Calculated properties

18H-SiC (P3m1) by PBE+D4 → computed Eg^dir 3.116 eV; vs experimental value: SiC (3C, F-43m): smallest direct gap 6.0 eV (298 K)
InGaSe2, atomically thin sheet by rSCAN (remark: doubtful) → ionisation energy 6.32 eV
InGaP2 (P3m1) by r²SCAN (remark: doubtful: it includes the strain energy of another functional's geometry) → ΔEf -0.40 eV atom⁻¹
scheelite-type HfGeO4 by r²SCAN → atomic volume 10.3 Å3/atom; vs experimental value: volume 10.34 Å³/atom (diffraction)
spinel Sn3N4 (Fd-3m) by PBEsol (remark: doubtful: the result may owe much to the strain of another method's geometry) → computed Eg^dir 0.785 eV; vs experimental value: band gap 1.6 eV (powder, soft X-ray absorption and emission spectroscopy)
In2Ga2SSe3 (P3m1), uniaxial strain ∥ [1-100]: +1.5%, transverse dimensions constant by PBE+D3(BJ) → computed energy gap 0.33 eV
CaCdZnO3 (P3m1), ε_biax = -4.5% in the (0001) plane by HSE06 → computed energy gap 2.00 eV
Cu2WS2Se2 (Fmm2), pressurized to 6 GPa by PBE+D3(BJ) → a-axis length 7.488 Å, unit-cell parameter b 7.618 Å, cell length c 9.289 Å, mass density 6.681 g/cm3, average distance from each atom to its closest neighbor 2.281 Å, smallest first-neighbour distance of selenium 2.362 Å